When Ni3S4 (space group Fd-3m) is calculated with r2SCAN meta-GGA, the T_C is 220 K, the magnetic transition temperature (MFA) is 283 K, the Weiss constant θ is -299 K, the spin-wave stiffness is 6010 meV Å² and the exchange stiffness coefficient is 5.0 pJ/m. Experimentally, Ni3S4 (Fd-3m) has a Curie temperature of 20 K (roughly).

When MnFe5Co6 (space group Immm) is calculated with r2SCAN + SOC, the magnetocrystalline anisotropy coefficient is 0.043 MJ/m³, the magnetic anisotropy energy (MAE) is 0.0031 meV per magnetic atom, the magnetic anisotropy field H_K is 0.045 T, the magnetic hardness parameter is 0.10 and the theoretical maximum energy product is 85 kJ/m³.

We ran r2SCAN meta-GGA on the 197Au Mössbauer spectrum of Sr2RuAuN (space group P4/mmm) and found that its quadrupole splitting ΔE_Q of Au is 0.62 mm/s, its V_zz at the Au nucleus is 5.89 ×10²¹ V/m² and its asymmetry parameter of the electric field gradient at Au is 0.00.

We ran r2SCAN meta-GGA on RuIrF6 (space group R-3, No. 148) and found that its V_zz at the Ir nucleus is -1.60 ×10²¹ V/m² and its asymmetry parameter of the electric field gradient at Ir is 0.00.